DFT results

With DFT-PBEsol, we obtain for orthorhombic Ca₂FeRh₄B₄ (space group Fmmm, #69) a volume per atom of 13 Å3/atom.

Measurements on V2O5 (Pmmn) find a volume of 12.65 Å³/atom (diffraction). With r²SCAN+U+rVV10, we obtain for monoclinic V₂O₅ (space group P2₁/m, #11) (spin polarization neglected) a volume per atom of 13 Å3/atom.

When Zn2In2S5 (R3m) is measured, the volume is 22.00 Å³/atom (diffraction). With r²SCAN+rVV10, we obtain for monoclinic Zn₂In₂S₅ (space group Cm, #8) (spin polarization neglected) a volume per atom of 21 Å3/atom.

Calculations on triclinic Co₂Zn₃Sb₄ (space group P-1, #2) with r²SCAN+rVV10 yield a volume per atom of 18 Å3/atom.